With MACE-MPA-0 (machine-learned potential), we obtain for LiAg3Rh2O6 [C2/m] (+4.5% uniaxial strain along [001], other dimensions held) an E(ε) − E(0) of 18.41 meV atom⁻¹ and an axial stress under uniaxial loading (tensile positive) of 9.992 GPa.
Calculations on Ge7Si [Amm2] with SevenNet-l3i5 (machine-learned potential) yield a volume of 23.3 Å³/atom.
With PET-OMat-S+D3(BJ) (machine-learned potential), we obtain for WS2 [P63/mmc] (+1.2% biaxial strain in the (0001) plane) an E(ε) − E(0) of 4.223 meV atom⁻¹ and a mean in-plane stress σ_∥ (positive = tensile) of 3.145 GPa.
With rev-vdW-DF2, we obtain for CdS [No. 194] (remark: without LO-TO splitting) an ω_max(Γ) of 258 cm-1. As measured, CdS (F-43m) has a highest zone-centre phonon of 246 cm⁻¹ (film, 4.1 nm, 100 K, in situ resonant Raman).
Calculations on an atomically thin sheet of ordered MnSe₀.₇₅Te₀.₂₅ (+1.5% uniaxial strain along the shortest lattice vector) with DFT-PBEsol yield a magnetic moment per atom of 0.69 μB/atom.
Calculations on MoSSe [No. 187] with PBE+rVV10L yield a conduction-band effective mass of 0.63 m0.
With DFT-PBEsol, we obtain for rutile TiO2 [P42/mnm] (+0.5% biaxial strain in the (001) plane) an out-of-plane strain ε_⊥ for the (001) orientation of -0.320 %.
Calculations on TaW3Si8 [I4/mmm] (+2% uniaxial strain along [001]) with MACE-MPA-0 (machine-learned potential) yield an E(ε) − E(0) of 9.826 meV atom⁻¹ and an axial stress under uniaxial loading (tensile positive) of 11.35 GPa.
Calculations on Ga₃Al₃As₅Sb [No. 156] (biaxially strained by -2% in the (0001) plane) with DFT-PBEsol yield an out-of-plane strain ε_⊥ for the (0001) orientation of 1.068 %.
With DFT-PBE, we obtain for ferroelectric LiNbO₃ (pressurized to 3 GPa) a volume of 10.7 Å³/atom. When LiNbO3 (R3c) at ambient pressure is measured, the volume is 10.62 Å³/atom (diffraction).
With DFT-PBEsol, we obtain for Ga5SbP2As4 [R3] a volume of 23.0 Å³/atom.
Calculations on Sn₂Hf₂S₇Se [No. 156] with DFT (LDA) yield a hole effective mass (harmonic mean over directions) of 0.528 m0.
With MACE-MPA-0 (machine-learned potential), we obtain for SnC [No. 160] a volume of 16.1 Å³/atom.
Calculations on rhombohedral double perovskite Ba₂BiTaO₆ with SevenNet-0+D3(BJ) (machine-learned potential) yield an enthalpy of formation of -2.67 eV atom⁻¹.
Calculations on an atomically thin sheet of GeSb₂Te₄ with hybrid DFT (HSE06) yield a computed bandgap energy of 0.62 eV.
Calculations on Zr₃Ge₃N₈ [No. 5] (biaxially strained by +0.5% in the (100) plane) with DFT (r2SCAN) yield a conduction-band effective mass of 0.69 m0.